Calculated properties

corundum-type Ga2O3, +1.5% uniaxial strain along [1-100]; DFT-PBEsol; cell volume per atom 10 Å³ per atom; vs experimental value: unstrained Ga2O3 (C2/m): volume = 10.44 Å³/atom (273 K, diffraction)
ScMo5 [P4/mmm]; DFT (r2SCAN); cell volume per atom 16 Å³ per atom
LaY2NO2 [P-3m1]; r2SCAN+SOC; cell volume per atom 15 Å³ per atom
InBiS3 [Pnma]; r2SCAN+D3(BJ)-ATM; cell volume per atom 24 Å³ per atom
AgCuGa2Se4 [I-4], at 4 GPa; DFT (r2SCAN); cell volume per atom 22 Å³ per atom
ordered Ga0.5Al0.5As0.25P0.5Sb0.25 [Cmm2]; DFT (r2SCAN); cell volume per atom 23 Å³ per atom
BaO2 [Cmcm]; DFT-PBEsol; cell volume per atom 20 Å³ per atom; vs experimental value: BaO2 (I4/mmm): volume = 16.33 Å³/atom (diffraction)
LaSF [P6_3/mmc]; DFT-PBEsol; cell volume per atom 19 Å³ per atom; vs experimental value: LaSF (P4/nmm): volume = 19.09 Å³/atom (diffraction)